Simulation summary

Formula  Space group  Case  Functional  Remark  Result  measured
KSbF₆  Fm3̄m  -  HSE06  -  calculated smallest valence-to-conduction band gap at the same k-point 7.457 eV  -
ZrLa₂MgO₆  R3̄  +0.5% biaxial strain in the (0001) plane  HSE06  -  calculated smallest valence-to-conduction band gap at the same k-point 6.077 eV; median optical excitation energy 10.24 eV; ΔE vs. the undeformed cell 0.607 meV per atom; average in-plane stress (σ_xx + σ_yy)/2 (tensile > 0) 1.778 GPa  -
SnPb₅S₆  P2/m  -  HSE06  -  calculated smallest valence-to-conduction band gap at the same k-point 0.507 eV  -
cubic double perovskite NbAlSr₂O₆  -  +3% biaxial strain in the (001) plane  HSE06  -  calculated smallest valence-to-conduction band gap at the same k-point 4.425 eV; ΔE vs. the undeformed cell 20.56 meV per atom; average in-plane stress (σ_xx + σ_yy)/2 (tensile > 0) 8.824 GPa  -
Cs2SnH5F  I4mm  on the lattice of Rb2SnH5F  HSE06  -  calculated smallest valence-to-conduction band gap at the same k-point 3.635 eV; median optical excitation energy 9.405 eV  -
Ba2BiSbO6  R-3  -  DD-PBE0  -  calculated smallest valence-to-conduction band gap at the same k-point 4.182 eV  -
Ga₂Sr₂O₅  Immm  -  HSE06  -  calculated smallest valence-to-conduction band gap at the same k-point 3.743 eV  -
TiHf₂SSe₅  P3m1  +1% biaxial strain in the (0001) plane  vdW-DF3-opt1  doubtful: the gap is so narrow that the bands may be crossed or inverted  calculated smallest valence-to-conduction band gap at the same k-point 0.177 eV  -
Ta₂NaKO₆  Amm2  +3% biaxial strain in the (100) plane, other dimensions held  r2SCAN  -  calculated smallest valence-to-conduction band gap at the same k-point 3.262 eV  -
Hg₄CdSeTe₄  Imm2  -  Hartree-Fock  -  calculated smallest valence-to-conduction band gap at the same k-point 5.420 eV  -
NbHf₂ScO₈  I4̄m2  on the lattice of AlHf2NbO8  RS-DDH  -  calculated smallest valence-to-conduction band gap at the same k-point 4.949 eV  -
AlZnCsP₂  C2/m  -  PBEsol  -  calculated smallest valence-to-conduction band gap at the same k-point 1.330 eV  -
Pt₂TiS₃Se₃  P3m1  +1.6% biaxial strain in the (0001) plane  SOGGA  doubtful: the gap is so narrow that the bands may be crossed or inverted  calculated smallest valence-to-conduction band gap at the same k-point 0.235 eV  -
VLi₃O₄  I4/mmm  -  M11  -  calculated smallest valence-to-conduction band gap at the same k-point 6.700 eV  VLi3O4 (Pmn21): optical gap = 3.87 eV (single crystal, UV-visible transmission edge)
YNa₂KCl₆  R3  -3% biaxial strain in the (0001) plane  MN12-SX  -  calculated smallest valence-to-conduction band gap at the same k-point 6.307 eV  -
CsAl5S8  C2/m  -  HSE06  -  calculated smallest valence-to-conduction band gap at the same k-point 3.372 eV  -
MoSTe  P6₃mc  -  PBEsol  -  calculated smallest valence-to-conduction band gap at the same k-point 1.387 eV  -
NbGaO₄  C2/m  -  r2SCAN  -  calculated smallest valence-to-conduction band gap at the same k-point 4.298 eV  -
Al2Ga2P3As  P3m1  -  HSE06  -  calculated smallest valence-to-conduction band gap at the same k-point 2.251 eV  -
SrCu₂Se₂  P3̄m1  -  HSE03  -  calculated smallest valence-to-conduction band gap at the same k-point 1.571 eV; hole conductivity effective mass (directional harmonic mean) 0.296 mₑ  -
Ca₄Zn₂As₂BiSb  Cm  -  PBE0  -  calculated smallest valence-to-conduction band gap at the same k-point 1.505 eV  -
SnBa₂Te₃  C2/c  -  B1WC  -  calculated smallest valence-to-conduction band gap at the same k-point 2.549 eV  -
In₄AsSb₃  I4̄2m  on the lattice of Ga4AsSb3  LMBJ  -  calculated smallest valence-to-conduction band gap at the same k-point 1.191 eV  -
Bi₄ZnMgSe₈  R3m  on the lattice of MgZnIn4Se8  HSE06  -  calculated smallest valence-to-conduction band gap at the same k-point 0.827 eV  -
ZnCdMg₂S₄  P3m1  +1.2% biaxial strain in the (0001) plane  HSE06  -  calculated smallest valence-to-conduction band gap at the same k-point 3.049 eV; hole conductivity effective mass (directional harmonic mean) 0.694 mₑ; ΔE vs. the undeformed cell 2.049 meV per atom; average in-plane stress (σ_xx + σ_yy)/2 (tensile > 0) 1.308 GPa  -
Sn₃Br₂I₄  P3̄m1  at 6 GPa  GW (G0W0 from r2SCAN)  -  calculated smallest valence-to-conduction band gap at the same k-point 1.967 eV  -
Ge₂SnSSe₂  Imm2  -  PBE0  -  calculated smallest valence-to-conduction band gap at the same k-point 0.619 eV  -
Cs6RbKAg4P4  Cm  -  LDA  -  calculated smallest valence-to-conduction band gap at the same k-point 0.877 eV  -
ZnBeSeTe  Pmm2  -3% biaxial strain in the (010) plane, other dimensions held  HSE06  -  calculated smallest valence-to-conduction band gap at the same k-point 2.083 eV  -
ZnSrO₂  R3̄m  +2% biaxial strain in the (10-10) plane, other dimensions held  r2SCAN+D3(BJ)  -  calculated smallest valence-to-conduction band gap at the same k-point 3.226 eV  ZnSrO2 (Pnma): band gap = 3.95 eV (nanostructure, optical absorption edge)
ZrAl₂BaO₆  P2₁/c  +2.4% biaxial strain in the (001) plane, other dimensions held  mBJ  -  calculated smallest valence-to-conduction band gap at the same k-point 5.256 eV  -
C10H8BCl2N2  P-1  at 1 GPa  optB88-vdW  doubtful: the gap is so narrow that the bands may be crossed or inverted  calculated smallest valence-to-conduction band gap at the same k-point 0.200 eV  -